Calculated properties

compound & space group & system & experimental value & method & remark & result \\
\hline
zinc blende FeN & - & - & a = 4.33 Å (γ″, zincblende) & PBE & doubtful & lattice constant a 4.250 Å; density 6.044 g/cm³; mean distance to the nearest neighbour 1.840 Å; shortest distance between two atoms 1.840 Å \\
rhombohedral As1 Ga6 P5 & R3, No. 146 & aluminum incorporated on the gallium sublattice (site 3 of 4), 1 in 12 & - & PBE & - & lattice constant a 6.769 Å; lattice constant c 19.32 Å; mean distance from the doped site to its 4 nearest neighbours 2.390 Å; change in volume per atom 0.064 % \\
Fe2P-type Pt$_{2}$Ge & - & - & a = 6.68, c = 3.53 Å (Fe2P type) & PBE & - & lattice constant a 6.809 Å; lattice constant c 3.547 Å; density 16.19 g/cm³; mean distance to the nearest neighbour 2.515 Å; shortest distance between two atoms 2.462 Å \\
tetragonal Fe2 P1 & P4/nmm, No. 129 & manganese incorporated on the iron sublattice (13-fold site), 25% Mn & - & PBE & - & lattice constant a 3.493 Å; lattice constant c 5.771 Å; mean distance from the doped site to its nearest neighbour 2.312 Å; change in volume per atom 2.777 % \\
Hf1 O2 & - & (101)-oriented film, about 9 Å thick & - & PBEsol & - & lattice constant a 3.565 Å; lattice constant b 6.259 Å; mean distance to the nearest neighbour 2.064 Å; height between the outermost atoms 7.406 Å \\
rock-salt TiN & Fm-3m & - & a = 4.234 Å (rock salt (B1), powder, X-ray diffraction), density = 5.43 g/cm³ (theoretical (fully dense) value) & PBEsol & - & lattice constant a 4.204 Å; density 5.531 g/cm³; mean distance to the nearest neighbour 2.102 Å; mean distance from Ti to its 6 nearest neighbours 2.102 Å \\
orthorhombic La3 Nb1 O7 & Cmcm, No. 63 & - & a = 11.167, b = 7.629, c = 7.753 Å (diffraction, on the paper's own axes) & PBE & - & lattice constant a 11.19 Å; lattice constant b 7.626 Å; lattice constant c 7.824 Å; density 6.183 g/cm³; mean distance to the nearest neighbour 2.168 Å; mean distance from La to its 4 nearest neighbours 2.428 Å \\
RuCoNi2Si8 & Cmmm & Cu substituting for Ni, 1 in 4 & - & PBE & - & lattice constant a 7.826 Å; lattice constant b 10.91 Å; lattice constant c 3.885 Å; mean distance from the doped site to its 8 nearest neighbours 2.419 Å; change in volume per atom 1.279 % \\
monoclinic Cu1 Ga1 O8 W2 & P2, No. 3 & nitrogen incorporated on the oxygen sublattice (site 3 of 4), 3.12% N & - & r2SCAN & - & lattice constant a 4.604 Å; lattice constant b 5.668 Å; lattice constant c 4.919 Å; mean distance from the doped site to its 3 nearest neighbours 1.920 Å; change in volume per atom 0.098 % \\
Ni & Fm-3m & - & a = 3.524 Å (fcc), density = 8.9 g/cm³ (fibre) & PBE & - & lattice constant a 3.520 Å; density 8.941 g/cm³; mean distance to the nearest neighbour 2.489 Å; shortest distance between two atoms 2.489 Å \\
trigonal Al1 B1 N1 P1 & P3m1, No. 156 & germanium incorporated on the aluminum sublattice, 1 in 9 & - & PBEsol & - & lattice constant a 3.162 Å; lattice constant c 5.314 Å; mean distance from the doped site to its 3 nearest neighbours 1.970 Å; change in volume per atom 0.602 % \\
monoclinic Ag1 Ca1 Zn1 & C2/m, No. 12 & - & - & PBEsol & - & lattice constant a 10.54 Å; lattice constant b 4.550 Å; lattice constant c 7.183 Å; density 5.606 g/cm³; mean distance to the nearest neighbour 2.774 Å; β of the conventional cell 132.8 ° \\